First-principles data

## tetragonal CaBe2N2 in I4/mcm, P_N, 1 out of 16
DFT-r2SCAN results
a-axis lattice constant: 5.631 angstrom
c-axis lattice parameter: 6.946 angstrom
average distance from the impurity site to the 3 nearest atoms: 1.953 angstrom
lattice volume change on a per-atom basis: 5.099 %

## rhombohedral CsCdN3O6 in R3
DSH results
calculated largest energy gap near the Fermi level: 6.973 eV
calculated E_LUMO − E_HOMO: 6.973 eV

## orthorhombic SrPb3TiVO8 in Amm2
DFT-r2SCAN results
volume: 14 Å^3/atom

## hexagonal RaThN2 in P6_3/mmc
DFT-HSE06 results
calculated largest energy gap near the Fermi level: 1.219 eV
calculated E_LUMO − E_HOMO: 1.219 eV

## orthorhombic UVC2 in Pnma, (100) surface plane, 11.0 Å slab
DFT-PBEsol results
average nearest-neighbor distance: 2.073 angstrom
slab thickness d between the centres of the outermost atoms: 9.955 angstrom
shortest interatomic distance: 1.894 angstrom

## cubic InNiGe in F-43m, neutral Ni_Ge, 24 atoms per supercell, pure elements as reference
DFT-r2SCAN results
remark: doubtful
formation enthalpy: 0.9 eV

## hexagonal Pt in P6_3/mmc, (0001) surface plane, 11.5 Å slab
DFT-r2SCAN results
vacuum work function: 5.9 eV
experiment: Pt (Fm-3m): work function = 5.32 eV (Richardson plot, thermionic emission)

## Cs2PtF6 in P-3m1, (11-20) surface, 12.4 Å film
DFT-PBEsol results
IP: 6.0 eV

## tetragonal ZnBr2 in I-42d
DFT-r2SCAN results
volume: 30 Å^3/atom
experiment: ZnBr2 (I41/acd): volume = 29.42 Å³/atom (diffraction)

## hexagonal Y4SnC2Bi in P-6m2, (11-20) surface plane, 9.0 Å slab
DFT-PBEsol results
near-Fermi-level density of states (DOS, window half-width ≈ 0.2 eV): 0.380 states/eV per atom

## hexagonal GdOs2 in P6_3/mmc, (10-10) surface plane, 4.6 Å slab
DFT-r2SCAN results
net magnetic moment μ: 2.6 Bohr magnetons per atom

## trigonal Sn3Pt2S10 in P-3m1, neutral Sn_i, supercell of 45 atoms
r2SCAN+D3(BJ) results
remark: doubtful
net spin magnetisation per cell: 0.229 μ_B
largest local magnetic moment (spin contribution): 0.019 μ_B

## monoclinic In2S3 in Cm, 2D slab, 3-layer
HSE06+D3 results
calculated energy band gap: 2.0 eV
experiment: bulk In2S3 (β, I41/amd): band gap = 2.0 eV (direct)

## A15 Ti3Ir
DFT-HSE06 results
near-Fermi-level density of states (DOS, window half-width ≈ 0.4 eV): 0.884 states/eV per atom

## SrHfO3 in R-3c, Nb substituting for Hf, 1 in 6
MS-PBEl results
calculated largest energy gap near the Fermi level: 3.077 eV
calculated E_LUMO − E_HOMO: 0.033 eV
experiment: undoped SrHfO3 (cubic perovskite, Pm-3m): band gap = 6.1 eV

## monoclinic Na2ScCrSe4 in P2/m
HISS results
calculated largest energy gap near the Fermi level: 1.563 eV
calculated E_LUMO − E_HOMO: 1.563 eV
largest local magnetic moment (spin contribution): 3.231 μ_B